crystal, symmetry, system, functional, atomic volume [Å³/atom], measured
Mg3RbCsSiAs4, "P2, no. 3", -, PET-OMAD-S (machine-learned potential), 27, -
ZrTi3S8, R-3m, -, GFN1-xTB (tight binding), 20, -
RhNaRb2I4Br2, "C2/m, no. 12", -, r2SCAN, 38, -
Al2GaBN4, "I-4, no. 82", external pressure of 3 GPa, r2SCAN, 9, -
CuLuOTe, "P4/nmm, no. 129", -, vdW-DF2, 20, -
rock-salt titanium(IV) carbide, "Fm-3m, no. 225", +1% axial strain in the [110] direction, PET-OMat-S (machine-learned potential), 10, unstrained TiC (Fm-3m): volume 10.13 Å³/atom (diffraction)
Ra2ZrSnO6, Fm-3m, +1% biaxial strain in the (001) plane, PET-MAD-S 1.6 (machine-learned potential), 15, -
ordered In0.5Ga0.5S0.25Se0.75, "Pm, no. 6", "(001) biaxial strain, ε = -2%", r2SCAN+D3(BJ), 25, -